Simulation summary

vdW-DF-cx run on Sc₃Te₄ (R3m) finished: net moment = 0.00 μB/atom
OFR2 run on Mo2Fe3Si (R-3m) (remark: the magnetic order is undecided) finished: net moment = 0.00 μB/atom
DFT (PBEsol) run on Ni₄Zr₃As₄ (Pm) finished: energy of formation = -0.85 eV/atom
DFT (r2SCAN) run on Ni₂Si₃ (101̄1) surface (P6₃/mmc), spin polarisation off finished: surface energy = 1.75 J/m2
phonons at Γ and the response to a field (r²SCAN) run on IrLaO₃ (Pnma) finished: static permittivity, as AMSET was given it = 20.0, polar phonon's effective energy = 37 meV
DFT (r2SCAN) run on Na2Sr2Cd15 (R-3m) finished: energy of formation = -0.20 eV/atom
r²SCAN+rVV10 run on Ni₇Ta₃ (13̄2) surface (P1̄), spin polarisation off finished: surface energy = 2.99 J/m2
the Boltzmann equation for a metal (on r²SCAN's electron-phonon coupling, with PBEsol's spin-orbit correction) run on Sn₂Te₂Se (R3̄m) finished: mean free path of electrons at 300 K in r2SCAN, with any correction for spin-orbit coupling = 2.9 nm, phonon-limited resistivity at 300 K = 117.42 μΩ cm, resistivity at 300 K of a square wire 8 nm wide in r2SCAN, with any correction for spin-orbit coupling = 122.7 μΩ cm, Drude lifetime of the electrons at 300 K in r2SCAN, with any correction for spin-orbit coupling = 4.9 fs, ratio of the highest to the lowest resistivity by direction in r2SCAN, with any correction for spin-orbit coupling = 1.70, phonon-limited resistivity at 300 K along the best direction in r2SCAN, with any correction for spin-orbit coupling = 101.33 μΩ cm
r²SCAN with the coupling to phonons run on Pd₄Sr₂As₃ (I4̄m2) finished: Sommerfeld coefficient γ in r2SCAN, with any correction for spin-orbit coupling = 11.05 mJ/(mol K²)
hybrid DFT (HSE06) run on palmierite-type Sr₃P₂O₈ finished: computed band gap = 7.44 eV
PBEsol, with the gap widened to HSE06's run on chalcopyrite NaPN₂ (I4̄2d) finished: electronic permittivity with the gap widened to HSE06's = 3.6, static permittivity with the gap widened to HSE06's = 9.2
DFT (r2SCAN) run on Mg3Pd (P63/mmc) finished: volume = 19.4 Å³/atom; vs expt.: Mg3Pd (P63cm): volume = 19.39 Å³/atom (293 K, diffraction)
r²SCAN with independent particles and r²SCANh's gap, where absorption reaches 1 per μm run on BaSr3Ti4O12 (P4/mmm), gap: own, wavelength: 589, thickness: 500 (remark: by direct transitions alone, 0.33 eV above the indirect gap) finished: photon energy at which absorption reaches 1 per μm = 3.40 eV
r²SCANh run on Ga₂SiSe (I4̄2d) finished: static permittivity = 13.5
DFT (r2SCAN) run on Sc2HfSe4 (C2/m) finished: density = 6.20 g/cm³, energy above competing phases = 56 meV/atom, cohesive energy = 5.25 eV/atom, states at Fermi level = 0.38 per eV per atom
DFT (r2SCAN) run on Ni₄Cu₃BiO₁₂ (Im3̄) finished: net moment = 0.20 μB/atom